First-principles data

[DFT (r2SCAN)] Zr2NiS4 (space group Cm), uniaxially strained by -4.5% along [010]: cell volume per atom = 18.9 Å³ per atom
[r2SCAN+D3(BJ)] Ge3SeS5 (space group R3): cell volume per atom = 20.2 Å³ per atom
[DFT-LDA] Pb3SSe2 (space group P-3m1), (0001) in-plane biaxial strain of -0.75%: cell volume per atom = 26.0 Å³ per atom
[PET-OMAD-S (machine-learned potential)] Ir3AgCu4 (space group Cm), (001) in-plane biaxial strain of -0.5%: cell volume per atom = 13.2 Å³ per atom
[PET-OMAD-S (machine-learned potential)] BaMgCu (space group P4/nmm): cell volume per atom = 29.9 Å³ per atom
[r2SCAN+D3(BJ)] CS14 (space group R-3m): cell volume per atom = 25.6 Å³ per atom [measured: volume 25.30 Å³/atom (diffraction)]
[DFT (r2SCAN)] Co2O3 (space group Ia-3): cell volume per atom = 8.7 Å³ per atom
[MACE-MPA-0 (machine-learned potential)] Sr9Cd4Bi9 (space group Pbam), +1% biaxial strain in the (010) plane: cell volume per atom = 36.0 Å³ per atom